{"compound": "α-SnSe", "space_group": "Pnma", "system": "freestanding sheet, 4 layers", "method": "r2SCAN+rVV10", "conduction band minimum below the vacuum level [eV]": 3.6, "experiment": "SnSe (orthorhombic (GeS-type, Pnma)): electron affinity 4.03 eV ((100) face, photoemission plus optical absorption)"}
{"compound": "diamond cubic Si", "space_group": "Fd-3m", "system": "neutral Cu interstitial, 32-atom cell, from the pure elements", "method": "PBE", "energy of formation [eV]": 1.5}
{"compound": "AgGaNBr", "space_group": "R3m", "system": "(11-20) surface, 10.0 Å film", "method": "PBE0+D3(BJ)-ATM", "computed bandgap energy [eV]": 2.3}
{"compound": "Ge3Si3N8", "space_group": "R-3m", "system": "neutral germanium-on-silicon antisite (6-fold site), 28-atom cell, from the pure elements", "method": "PW91", "remark": "doubtful: it includes the strain energy of another functional's geometry", "energy of formation [eV]": 2.5}
{"compound": "(010) CdAl2SnSb4 surface", "space_group": "Cm", "system": "9.0 Å film", "method": "PBEsol", "average nearest-neighbour interatomic distance [Å]": 2.696, "separation of the film's two opposite outermost atomic planes [Å]": 7.819, "smallest interatomic separation [Å]": 2.638}
{"compound": "Ga4Se3S", "space_group": "Cm", "system": "freestanding sheet, 1 layer", "method": "PET-OMAD-S+D3(BJ) (machine-learned potential)", "cleavage energy Ecl [J/m²]": 0.5}
{"compound": "MoSSe", "space_group": "P3m1", "system": "freestanding sheet, 2 layers", "method": "PBE+D3(BJ)", "conduction band minimum below the vacuum level [eV]": 4.6}
{"compound": "CdHgZnSe3", "space_group": "P3m1", "system": "(11-20) surface, 10.5 Å film", "method": "PW91", "conduction band minimum below the vacuum level [eV]": 4.5}
{"compound": "(10-10) wurtzite AlP surface", "system": "13.4 Å film", "method": "PET-OMAD-S (machine-learned potential)", "specific surface energy [J/m²]": 0.9}
{"compound": "Bi2InSbTe6", "space_group": "Pm", "method": "PBE+D3(BJ)", "computed bandgap energy [eV]": 0.0}
{"compound": "(11-20) MgNiO2 surface", "space_group": "R-3m", "system": "6.0 Å film", "method": "PBEsol", "magnetic moment per atom [μB/atom]": 0.4}
{"compound": "InAs", "space_group": "Pa-3", "system": "zinc at the indium position, 1 in 16", "method": "r2SCAN+D3(BJ)+SOC", "remark": "doubtful: it includes the strain energy of another functional's geometry", "substitution energy [eV]": 0.6}
{"compound": "WSSe", "space_group": "P-6m2", "system": "phosphorus at the selenium position, 1 in 8", "method": "PBE+D3(BJ)", "lattice parameter a [Å]": 3.216, "lattice constant c [Å]": 12.30, "mean dopant–neighbour distance over the 3 closest atoms [Å]": 2.397, "per-atom volume change ΔV/V0 [%]": -1.192}
{"compound": "(11-20) InGaAlAs3 surface", "space_group": "P3m1", "system": "8.3 Å film", "method": "revPBE+D3(BJ)", "computed minimum direct band gap [eV]": 1.218}
{"compound": "wurtzite HgTe", "space_group": "P6_3mc", "method": "PBEsol", "lattice parameter a [Å]": 4.597, "lattice constant c [Å]": 7.543, "volumetric mass density [g/cm3]": 7.895, "average nearest-neighbour interatomic distance [Å]": 2.818, "smallest interatomic separation [Å]": 2.818, "experiment": "HgTe (zincblende, F-43m): density 8.08 g/cm³"}
{"compound": "(010) ZrTiSi2 surface", "space_group": "Pmc2_1", "system": "15.5 Å film", "method": "PBE", "specific surface energy [J/m²]": 2.3}
{"compound": "HfWCN", "space_group": "P3m1", "method": "r²SCAN", "N(E) within ~0.4 eV of EF [states/eV per atom]": 0.361}
{"compound": "Rb2KScH6", "space_group": "Fm-3m", "method": "AM05", "remark": "doubtful: it includes the strain energy of another functional's geometry", "formation energy [eV/atom]": -0.2}
{"compound": "(100) IrCoNiSi6 surface", "space_group": "I4mm", "system": "3.8 Å film", "method": "PBEsol", "specific surface energy [J/m²]": 1.6}
{"compound": "In5GaAs6", "space_group": "Cm", "method": "PET-OMat-S (machine-learned potential)", "formation energy [eV/atom]": -0.2}
{"compound": "Li2SiO3", "space_group": "Cmc2_1", "method": "PBEsol", "volume per atom [Å^3/atom]": 10, "experiment": "volume 9.83 Å³/atom (298 K, diffraction)"}
{"compound": "(001) AlTaO4 surface", "space_group": "C2/m", "system": "6.1 Å film", "method": "HSE03", "computed minimum direct band gap [eV]": 5.768}
{"compound": "TaMoS2Te2", "space_group": "Cm", "method": "PBE+D3(BJ)", "volume per atom [Å^3/atom]": 21}
{"compound": "rock-salt NbN", "method": "r²SCAN", "computed bandgap energy [eV]": 0.0, "experiment": "band gap 0 eV (δ, cubic, a metal, no gap)"}
{"compound": "(110) L10 CoPt surface", "system": "3.8 Å film", "method": "PBEsol", "specific surface energy [J/m²]": 2.5}
{"compound": "(10-10) wurtzite BN surface", "system": "6.6 Å film", "method": "PBE", "ionisation energy [eV]": 5.8}
{"compound": "GaAl2", "space_group": "P-3m1", "system": "germanium at the gallium position, 1 in 9", "method": "PBEsol", "remark": "doubtful", "lattice constant c [Å]": 7.023}
{"compound": "Ni", "system": "film, in (111) orientation,, about 14 Å thick, with Pd for the outermost Ni", "method": "LDA", "average nearest-neighbour interatomic distance [Å]": 2.415, "thickness t measured between outermost atomic centres [Å]": 12.29, "nearest-neighbour separation between a substitutional atom and the host film [Å]": 2.610}
{"compound": "(100) Pt2GeSi surface", "space_group": "Pmn2_1", "system": "3.6 Å film", "method": "PBEsol", "average nearest-neighbour interatomic distance [Å]": 2.433, "separation of the film's two opposite outermost atomic planes [Å]": 2.978, "smallest interatomic separation [Å]": 2.396}
{"compound": "(11-20) AlBN2 surface", "space_group": "P3m1", "system": "4.3 Å film", "method": "HSE06@PBE", "conduction band minimum below the vacuum level [eV]": 2.7}
{"compound": "NbSSe", "space_group": "R3m", "system": "freestanding sheet, 3 layers", "method": "PBE+D3(BJ)", "remark": "doubtful", "work function Φ [eV]": 5.8}
{"compound": "ScCdInO4", "space_group": "R3m", "method": "MACE-MPA-0 (machine-learned potential)", "B0 [GPa]": 128}